DFT results

Crystal, Symmetry, System, Method, Remark, Result, measured
Zr3Sc5La2C2N8, Cm, -, r2SCAN meta-GGA, -, volume 13.5 Å³ per atom, -
SnHgCu2SeS3, Cm, -, r2SCAN meta-GGA, -, net moment 0.00 μB per atom, -
MoLi9N5, I-4, -, r2SCAN meta-GGA, -, shear modulus 59 GPa; Young's modulus 138 GPa, -
Pd44Fe15C, P4/m, -, r2SCAN meta-GGA, -, largest atomic moment 3.57 μB; magnetisation 0.90 T; size of the spin polarisation at Fermi level 42 %; lead of parallel spins over the best other order 19 meV per magnetic atom, -
GaIr4Sc5 (100) surface, Pmma, -, r2SCAN meta-GGA, -, surface energy 1.76 J/m², -
Ti3MgCN3, Pm-3m, single copper impurity atom, r2SCAN meta-GGA, -, heat of solution of Cu 3.24 eV; heat of solution of Cu at saturation 3.36 eV; change of volume by one atom of Cu 9.5 Å³; excess of the heat at saturation over that from the element 0.12 eV, -
La4Sr3Ge13, Cmcm, -, r2SCAN meta-GGA, -, net moment 0.00 μB per atom, -
SrLa3Sb2, P4/nmm, -, r2SCAN+rVV10, -, volume 33.5 Å³ per atom, -
K2Sn2O3, I213, -, r2SCAN+rVV10, -, volume 20.2 Å³ per atom, K2Sn2O3 (R-3m): volume 21.28 Å³/atom (diffraction)
Rb4AsBr3 (012) surface, P21, -, r2SCAN+rVV10, -, surface energy 0.21 J/m², -
Sb4As2Se3, C2/m, -, r2SCAN+rVV10, -, calculated band gap 0.00 eV, -
PbAu2Ca6Cs2Sb3, P4mm, -, r2SCAN+rVV10, -, volume 32.7 Å³ per atom, -
Gd4La2O9, C2/m, -, HSE06 hybrid DFT, -, energy of formation -3.52 eV per atom, -
Al16Cu16Si4O41, P1, -, r2SCAN+U+rVV10, -, volume 10.4 Å³ per atom, -
Re7W, Fm-3m, -, r2SCAN meta-GGA, -, energy of formation 0.10 eV per atom, -
Hf3S4, Cmmm, -, r2SCAN meta-GGA, -, volume 18.9 Å³ per atom, -
Al2Ta2GeSi, Amm2, -, r2SCAN meta-GGA, -, energy of formation -0.26 eV per atom, -
Zr8Si8Sb3AsTe4, Cmm2, -, r2SCAN meta-GGA, -, bulk modulus 100 GPa, -
Ga4Co2O9, C2/m, -, r2SCAN+U, -, volume 10.0 Å³ per atom, -
Nb2KrF12, P-1, -, HSE06 hybrid DFT, -, calculated band gap 5.59 eV, -
GaIr3Sb, P4/nmm, -, r2SCAN meta-GGA, -, energy of formation -0.10 eV per atom, -
WTa, Fd-3m, -, r2SCAN meta-GGA, -, shear modulus 75 GPa; Young's modulus 206 GPa, -
Zn4O7B2 (100) surface, F4132, -, r2SCAN meta-GGA, -, surface energy 0.81 J/m², -
Hf2ScAgS6, P-31m, -, r2SCAN+rVV10, -, density 5.46 g/cm³; energy above competing phases 25 meV/atom; cohesive energy 5.57 eV/atom, -
Sr2C3, C2/m, (100) surface, r2SCAN+rVV10, -, surface energy 0.90 J/m², -
MoTeO6, P21/c, -, r2SCAN+U, -, density 5.43 g/cm³; energy above competing phases 27 meV/atom, -
CsCl-type BeCu, -, -, r2SCAN meta-GGA, -, density 6.31 g/cm³; energy above competing phases -2 meV/atom; cohesive energy 3.96 eV/atom; states at Fermi level 0.23 per eV per atom, -
Li16Ni4SiO32P7, P1, -, r2SCAN+U, the magnetic order is undecided, largest atomic moment 1.93 μB; magnetisation 0.16 T; lead of parallel spins over the best other order 0.0 meV per magnetic atom, -
Cd11Si4O18F2, P4mm, -, HSE06 hybrid DFT, -, energy of formation -1.83 eV per atom, -
lithium orthoniobate, C2/m, -, HSE06 hybrid DFT, -, calculated band gap 5.43 eV, -
AlFeMn2, Pmma, -, r2SCAN meta-GGA, -, bulk modulus 99 GPa, -
Zn6In5GaAs6Te6, P1, -, G0W0 with spin-orbit coupling, -, calculated band gap 1.21 eV, -